{"formula": "ordered In0.25Ga0.75P0.75As0.25", "sg": "Cm, #8", "case": "-1% biaxial strain in the (001) plane", "xc": "DFT-PBEsol", "volume [Å³ per atom]": 21.7}
{"formula": "AlBNP", "sg": "P3m1, #156", "case": "on the lattice of AlBNAs", "xc": "DFT-r2SCAN", "bulk modulus [GPa]": 128}
{"formula": "CoCuNi", "sg": "P3m1, #156", "case": "on the lattice of CoPdNi", "xc": "DFT-PBEsol", "density of states within about 0.2 eV of the Fermi level [states/eV per atom]": 1.233, "mean Fermi velocity [10⁵ m/s]": 2.642, "spin polarisation near the Fermi level [%]": -71.48, "largest spin moment on one atom [μB]": 1.728}
{"formula": "fcc gold", "xc": "PET-OMAD-S (machine-learned potential)", "volume [Å³ per atom]": 16.9, "expt.": "volume 16.88 Å³/atom (293 K, diffraction)"}
{"formula": "YSi2NbO8", "sg": "I-4, #82", "xc": "SevenNet-l3i5 (machine-learned potential)", "remark": "without LO-TO splitting", "highest zone-center phonon [cm⁻¹]": 832}
{"formula": "ordered Hf0.5Ti0.5Se2", "case": "two-dimensional structure", "xc": "revPBE", "remark": "doubtful", "density of states within about 0.2 eV of the Fermi level [states/eV per atom]": 0.148}
{"formula": "wurtzite gallium monophosphide", "sg": "P63mc, #186", "case": "+3.6% shear strain between [11-20] and [0001]", "xc": "DFT-PBEsol", "theoretical band gap [eV]": 1.23, "expt.": "GaP (wurtzite, P63mc): band gap 2.13 eV (nanostructure, 4 K)"}
{"formula": "Al2AsN", "sg": "Cm", "case": "+1% biaxial strain in the (010) plane", "xc": "SevenNet-l3i5 (machine-learned potential)", "energy relative to the unstrained cell [meV/atom]": 1.473, "mean in-plane stress, positive in tension [GPa]": 1.471}